{"compound": "Al5Fe6Ge", "space_group": "P2/m, No. 10", "method": "r2SCAN", "shear modulus μ [GPa]": 76, "Young's modulus [GPa]": 190}
{"compound": "Fe2Y2Ba4O11", "space_group": "Pmc21, No. 26", "method": "r2SCAN", "shear modulus μ [GPa]": 54, "Young's modulus [GPa]": 139}
{"compound": "Be2BaN2", "space_group": "I4/mcm, No. 140", "method": "r2SCAN+rVV10", "shear modulus μ [GPa]": 65, "Young's modulus [GPa]": 162}
{"compound": "Ba2SrIr", "space_group": "Immm", "method": "r2SCAN", "shear modulus μ [GPa]": 9, "Young's modulus [GPa]": 23}
{"compound": "RbNaS", "space_group": "P4/nmm", "method": "r2SCAN+rVV10", "shear modulus μ [GPa]": 13, "Young's modulus [GPa]": 34}
{"compound": "CoPrSi", "space_group": "P4/nmm, No. 129", "method": "r2SCAN", "shear modulus μ [GPa]": 39, "Young's modulus [GPa]": 97}
{"compound": "Ta4BeB3", "space_group": "Pmm2", "method": "r2SCAN", "shear modulus μ [GPa]": 213, "Young's modulus [GPa]": 509}
{"compound": "Fe4YGe2", "space_group": "P42/mnm, No. 136", "method": "r2SCAN", "shear modulus μ [GPa]": 32, "Young's modulus [GPa]": 89}
{"compound": "Zr3HfC2", "space_group": "R-3m, No. 166", "method": "r2SCAN", "shear modulus μ [GPa]": 65.7, "Young's modulus [GPa]": 169}
{"compound": "RhMoP", "space_group": "Pnma, No. 62", "method": "r2SCAN", "shear modulus μ [GPa]": 111, "Young's modulus [GPa]": 290}
{"compound": "D03 triiron silicide", "method": "r2SCAN", "shear modulus μ [GPa]": 50, "Young's modulus [GPa]": 137, "measured": "shear modulus = 88 GPa (experimental value quoted from Rausch and Kayser), Young's modulus = 203.07 GPa"}
{"compound": "MgZn2O3", "space_group": "Imm2", "method": "r2SCAN+rVV10", "shear modulus μ [GPa]": 43, "Young's modulus [GPa]": 116}
{"compound": "RuNb4Ta4", "space_group": "I4/mmm, No. 139", "method": "r2SCAN", "shear modulus μ [GPa]": 52, "Young's modulus [GPa]": 143}
{"compound": "CsLi2(OH)3", "space_group": "Cmcm", "method": "r2SCAN", "shear modulus μ [GPa]": 10, "Young's modulus [GPa]": 27}
{"compound": "BeCu2GeSe4", "space_group": "I-4, No. 82", "method": "r2SCAN", "shear modulus μ [GPa]": 37, "Young's modulus [GPa]": 94}
{"compound": "MnAl6", "space_group": "Cmcm", "method": "r2SCAN", "shear modulus μ [GPa]": 69, "Young's modulus [GPa]": 165}
{"compound": "CaSr3S4", "space_group": "Cmmm, No. 65", "method": "r2SCAN+rVV10", "shear modulus μ [GPa]": 38, "Young's modulus [GPa]": 92}
{"compound": "Nb5Sr4O15", "space_group": "C2/m, No. 12", "method": "r2SCAN", "shear modulus μ [GPa]": 103, "Young's modulus [GPa]": 262}
{"compound": "rock-salt MgSe", "space_group": "Fm-3m", "method": "r2SCAN+rVV10", "shear modulus μ [GPa]": 48, "Young's modulus [GPa]": 116}
{"compound": "FeDyC2", "space_group": "Amm2, No. 38", "method": "r2SCAN", "shear modulus μ [GPa]": 96, "Young's modulus [GPa]": 239}
{"compound": "Ni3Co", "space_group": "R-3m, No. 166", "method": "r2SCAN", "shear modulus μ [GPa]": 109, "Young's modulus [GPa]": 280}
{"compound": "CoIr5", "space_group": "Cmmm", "method": "r2SCAN", "shear modulus μ [GPa]": 205, "Young's modulus [GPa]": 511}
{"compound": "SnF3", "space_group": "Fm-3m", "method": "r2SCAN", "shear modulus μ [GPa]": 15, "Young's modulus [GPa]": 42}
{"compound": "GaCr5Se8", "space_group": "C2/m", "method": "r2SCAN", "shear modulus μ [GPa]": 28, "Young's modulus [GPa]": 71}
{"compound": "CsKO2H2", "space_group": "I4/mcm, No. 140", "method": "r2SCAN+rVV10", "shear modulus μ [GPa]": 10, "Young's modulus [GPa]": 26}
{"compound": "WV2O8", "space_group": "Cm, No. 8", "method": "r2SCAN+U", "shear modulus μ [GPa]": 51, "Young's modulus [GPa]": 131}
{"compound": "alpha-rhombohedral elemental boron", "method": "r2SCAN+rVV10", "shear modulus μ [GPa]": 211, "Young's modulus [GPa]": 478, "measured": "B (phase not stated): shear modulus = 165.3 GPa (fiber); B (rhombohedral, R-3m): Young's modulus = 441 GPa"}
{"compound": "Cr3Te4", "space_group": "C2/m, No. 12", "method": "r2SCAN", "shear modulus μ [GPa]": 29, "Young's modulus [GPa]": 73}
{"compound": "ε-iron monosilicide", "space_group": "P213, No. 198", "method": "r2SCAN", "shear modulus μ [GPa]": 134, "Young's modulus [GPa]": 328, "measured": "shear modulus = 116.5 GPa (ultrasonic interferometry with synchrotron X-rays), Young's modulus = 310 GPa"}
{"compound": "La3Ba5Se8", "space_group": "R-3m, No. 166", "method": "r2SCAN", "shear modulus μ [GPa]": 28, "Young's modulus [GPa]": 71}
{"compound": "ZrMnO3", "space_group": "R3c, No. 161", "method": "r2SCAN+U", "shear modulus μ [GPa]": 75, "Young's modulus [GPa]": 197}
{"compound": "Mo2Fe21C6", "space_group": "Fm-3m", "method": "r2SCAN", "shear modulus μ [GPa]": 108, "Young's modulus [GPa]": 282}